Formula & Space group & System & Functional & Remark & Result & experiment \\
\hline
orthorhombic MnTe & No. 36 & (100) in-plane biaxial strain of -2.4% & AM05+U & - & highest spin magnetic moment among all atomic sites 4.437 μ_B & unstrained MnTe (NiAs type, P63/mmc): ordered moment 5 μB (for Mn) \\
C40 CrSi2 & P6222 & - & B3LYP & - & theoretical electronic band gap 1.73 eV & band gap 0.35 eV \\
tetragonal Ga$_{2}$Mn$_{2}$La & No. 139 & - & HSE06 & not the ground state & compression modulus 66 GPa & - \\
w-BAs & - & - & r2SCAN & - & average ε$_{∞}$ 9.144; static refractive index n(0) averaged over directions 3.024 & BAs (F-43m): refractive index 3.02 (single crystal, at 778 nm, Brewster angle) \\